DFT results

At the OFR2 level, WSn₂ (space group I4/mcm) shows a volume per atom of 20.5 Å3/atom.
According to PET-OMAD-S+D3(BJ) (machine-learned potential), MgZn₂S₃ (space group P31m) has a volume per atom of 19.7 Å3/atom.
According to LDA, Zr₂RuZn (space group P4/mmm) has a volume per atom of 16.9 Å3/atom.
At the r2SCAN level, Cs₃SeO₄F (space group P4̄3m) shows a volume per atom of 24.6 Å3/atom.
Measurements on unstrained FeB (Pnma) find a volume of 8.23 Å³/atom (300 K, diffraction). At the MACE-MPA-0 (machine-learned potential) level, FeB (space group Cmcm) (-1.2% biaxial strain in the (001) plane) shows a volume per atom of 7.7 Å3/atom.
At the r²SCAN+D3(BJ) level, CsTaOBrCl₃ (space group P1) shows a volume per atom of 27.4 Å3/atom.
At the rVV10 level, TlIn₃H₄O₄ (space group P1) shows a volume per atom of 16.0 Å3/atom.
At the rev-vdW-DF2 level, Zr2SSe2Te (space group Cm) (-0.5% uniaxial strain along [010]) shows a volume per atom of 26.6 Å3/atom.
According to PBEsol, SrCa₂LaNi (space group P4/mmm) (-0.75% biaxial strain in the (100) plane) has a volume per atom of 34.3 Å3/atom.
According to SevenNet-l3i5 (machine-learned potential), ZrAu₂CuZn₂ (space group C2/m) has a volume per atom of 16.9 Å3/atom.
According to r²SCAN+rVV10, ordered GeSe₀.₅Te₀.₅ (space group R3m) has a volume per atom of 26.8 Å3/atom.
At the LDA level, TaRu₄Al₃ (space group Pmmm) shows a volume per atom of 13.6 Å3/atom.
According to LDA, TiFeIrZn (space group F4̄3m) has a volume per atom of 12.7 Å3/atom.
At the PET-OMat-S (machine-learned potential) level, CaCo₂O₆ (space group P3̄1m) shows a volume per atom of 11.5 Å3/atom.
According to HSE06, MgInCu₃Ag (space group R3m) has a volume per atom of 16.0 Å3/atom.
According to TM, NaLiCdO₂ (space group P3m1) (+1.5% biaxial strain in the (11-20) plane) has a volume per atom of 12.6 Å3/atom.